Ag2Sn3Te4 [C2/m] was studied in r2SCAN+rVV10, where its pressure coefficient of the band gap dE_g/dP equals -104 meV/GPa, its computed hydrostatic deformation potential of the gap (dE_g/dlnV) equals 3.71 eV, its computed dE_g^dir/d ln V equals 4.26 eV and its modulus of hydrostatic compression equals 35.7 GPa.

CaCu2SiSe4 [I-42m] was studied in r2SCAN, where its pressure coefficient of the band gap dE_g/dP equals 79.9 meV/GPa, its computed hydrostatic deformation potential of the gap (dE_g/dlnV) equals -3.84 eV, its computed dE_g^dir/d ln V equals -4.39 eV and its modulus of hydrostatic compression equals 48.0 GPa.

Within r2SCAN+rVV10, C12H8MoN2O4Zn [P21/m] is found to have a pressure coefficient of the band gap dE_g/dP of -182 meV/GPa, a computed hydrostatic deformation potential of the gap (dE_g/dlnV) of 3.84 eV, a computed dE_g^dir/d ln V of 3.04 eV and a modulus of hydrostatic compression of 21.1 GPa.

Zn-kapellasite (Cu3Zn(OH)6Cl2) was studied in r2SCAN+rVV10, where its pressure coefficient of the band gap dE_g/dP equals 6.1 meV/GPa, its computed hydrostatic deformation potential of the gap (dE_g/dlnV) equals -0.31 eV, its computed dE_g^dir/d ln V equals 0.22 eV, its d ln M/d ln V equals 0.01 and its modulus of hydrostatic compression equals 50.1 GPa.

La2HfN2Se2 [I4/mmm] was studied in r2SCAN, where its pressure coefficient of the band gap dE_g/dP equals -17.8 meV/GPa, its computed hydrostatic deformation potential of the gap (dE_g/dlnV) equals 1.68 eV, its computed dE_g^dir/d ln V equals 1.68 eV and its modulus of hydrostatic compression equals 94.5 GPa.

Rb2ZnTiS4 [Fddd] was studied in r2SCAN+rVV10, where its pressure coefficient of the band gap dE_g/dP equals -7.1 meV/GPa, its computed hydrostatic deformation potential of the gap (dE_g/dlnV) equals 0.14 eV, its computed dE_g^dir/d ln V equals 0.14 eV and its modulus of hydrostatic compression equals 19.8 GPa.

NaCl-type rubidium hydride was studied in r2SCAN+rVV10, where its pressure coefficient of the band gap dE_g/dP equals -45.0 meV/GPa, its computed hydrostatic deformation potential of the gap (dE_g/dlnV) equals 0.58 eV, its computed dE_g^dir/d ln V equals 0.58 eV and its modulus of hydrostatic compression equals 12.8 GPa. Experiment gives it a bulk modulus of 10 GPa (powder, high-pressure X-ray diffraction).

Within r2SCAN, BaAgRhF6 [P312] is found to have a pressure coefficient of the band gap dE_g/dP of 16.0 meV/GPa, a computed hydrostatic deformation potential of the gap (dE_g/dlnV) of -0.80 eV, a computed dE_g^dir/d ln V of -0.66 eV and a modulus of hydrostatic compression of 50.0 GPa.

Within r2SCAN, LiEu(SO4)2 [P-4n2] is found to have a pressure coefficient of the band gap dE_g/dP of 4.5 meV/GPa, a computed hydrostatic deformation potential of the gap (dE_g/dlnV) of -0.15 eV, a computed dE_g^dir/d ln V of -0.48 eV, a d ln M/d ln V of 0.23 and a modulus of hydrostatic compression of 33.9 GPa.

NdBi2O4Cl [P4/mmm] was studied in r2SCAN (remark: 4f levels left out), where its pressure coefficient of the band gap dE_g/dP equals -22.5 meV/GPa, its computed hydrostatic deformation potential of the gap (dE_g/dlnV) equals 1.49 eV, its computed dE_g^dir/d ln V equals 2.55 eV and its modulus of hydrostatic compression equals 66.4 GPa.

Within r2SCAN+rVV10, cesium silver antimony chloride double perovskite is found to have a pressure coefficient of the band gap dE_g/dP of -71.4 meV/GPa, a computed hydrostatic deformation potential of the gap (dE_g/dlnV) of 2.30 eV, a computed dE_g^dir/d ln V of 0.56 eV and a modulus of hydrostatic compression of 32.2 GPa.

Bi7Fe3Ti3O21 [Cm] was studied in r2SCAN+U, where its pressure coefficient of the band gap dE_g/dP equals -23.4 meV/GPa, its computed hydrostatic deformation potential of the gap (dE_g/dlnV) equals 1.83 eV, its computed dE_g^dir/d ln V equals 1.83 eV, its d ln M/d ln V equals 0.15 and its modulus of hydrostatic compression equals 78.3 GPa.